First-principles data

Within WC, KRhSSe (R3m) is found to have an average volume per atom of 21 A^3/atom.

Au2CdGeSe2Te2 (Fmm2) was studied in HSE12s, where its average volume per atom equals 29 A^3/atom.

RuTeF (P3m1) was studied in r2SCAN+rVV10, where its average volume per atom equals 18 A^3/atom.

When unstrained AlN (P63mc) is measured, the volume is 10.43 Å³/atom (diffraction). aluminium nitride (F-43m) (-3% uniaxial strain along [110]) was studied in CHGNet 0.3.0 (machine-learned potential), where its average volume per atom equals 11 A^3/atom.

germanium carbide (P4_2/mnm) was studied in GFN1-xTB (tight binding), where its average volume per atom equals 13 A^3/atom.

Within GGA-PBEsol, ZnCdSe2 (Cm) (at 1 GPa) is found to have an average volume per atom of 25 A^3/atom.

Within GGA-PBEsol, CuAu-ordered InGaP2 (P-4m2) (+1% uniaxial strain along [001]) is found to have an average volume per atom of 23 A^3/atom.

When unstrained Au (Fm-3m) is measured, the volume is 16.96 Å³/atom (diffraction). Within GGA-PBEsol, face-centered cubic gold (+2% uniaxial strain along [110]) is found to have an average volume per atom of 17 A^3/atom.

Within HSE, CuAl4 (R-3m) is found to have an average volume per atom of 15 A^3/atom.

HfZrSnC (P6_3mc) was studied in GGA-PBEsol, where its average volume per atom equals 17 A^3/atom.

SnBiSe3 (R-3) was studied in BEEF-vdW, where its average volume per atom equals 33 A^3/atom.

Zn2SnPbSb4 (I-4) (at 1.5 GPa) was studied in LDA, where its average volume per atom equals 31 A^3/atom.

As3O4I (P4/mmm) was studied in GGA-PBEsol, where its average volume per atom equals 14 A^3/atom.

YTaAs (I4/mmm) (+2.25% biaxial strain in the (001) plane) was studied in PET-OMAD-S (machine-learned potential), where its average volume per atom equals 20 A^3/atom.

TaPt (P4/nmm) was studied in MS-B86bl, where its average volume per atom equals 16 A^3/atom.

Within HSE, Ti4PSb3 (Cmmm) is found to have an average volume per atom of 20 A^3/atom.